Computed values

Cd3HgS2Se2 (space group Pmm2), -0.75% biaxial strain in the (100) plane
functional: PBE+D3(BJ)
reciprocal of the direction-averaged inverse hole effective mass: 0.150 m_e
E_strained − E_unstrained: 0.693 meV/atom
⟨σ_∥⟩ (tension positive): -0.559 GPa

zinc blende aluminum phosphide (space group F-43m)
functional: PBE
theoretical direct gap E_g,dir: 3.093 eV
experimental value: smallest direct gap = 3.63 eV (zincblende, at zone centre, extrapolated to 0 K)

SiGe (space group Pmma)
functional: Tersoff (force field)
V/N: 21.3 Å^3/atom

ZrHf₃Si₄ (space group Pmm2), 12 GPa
functional: vdW-DF2
mean density of states in a window of roughly ±0.2 eV centred on E_F: 0.387 states/eV per atom

TiGeSi (space group C2/c), +1.5% uniaxial deformation along [100], cell otherwise fixed
functional: PET-OMAD-S (machine-learned potential)
E_strained − E_unstrained: 2.635 meV/atom
uniaxial tensile stress (negative in compression): 3.760 GPa

InGaO₃ (space group Cm), -1.6% axial strain in the [001] direction
functional: PBEsol
V/N: 12.0 Å^3/atom
experimental value: unstrained InGaO3 (P63/mmc): volume = 11.42 Å³/atom (diffraction)

clinoenstatite-type magnesium metagermanate, +2.4% axial strain in the [001] direction
functional: PBEsol
lattice parameter along the a axis: 9.577 Å
b: 8.871 Å
c-axis lattice parameter: 5.296 Å
crystal density: 4.360 g/cc
longest Ge–X distance (X = first-shell neighbor): 1.828 Å
mean ε_trans: -0.560 %
experimental value: MgGeO3 (C2/c): a = 9.604, b = 8.937, c = 5.16 Å (298 K, X-ray powder diffraction, on the paper's own axes); unstrained MgGeO3 (ilmenite, R-3): density = 4.97 g/cm³

Ba₂ZrTiO₆ (space group P4mm)
functional: LDA
theoretical direct gap E_g,dir: 1.965 eV

Cs₂FeGaS₄ (space group C2), (001) plane strained biaxially by -3%
functional: LDA
remark: doubtful
electron effective mass: 3.10 m_e

Mn2AlGa2 (space group Cmmm)
functional: MACE-MPA-0 (machine-learned potential)
V/N: 14.2 Å^3/atom

VWS₄ (space group P-6m2)
functional: PBE+D3(BJ)
net magnetization: 0.13 Bohr magnetons per atom

Ge₃Si (space group R-3m), (0001) plane strained biaxially by +1.5%
functional: PBE
remark: doubtful: the gap is so narrow that the bands may be crossed or inverted
theoretical energy band gap: 0.09 eV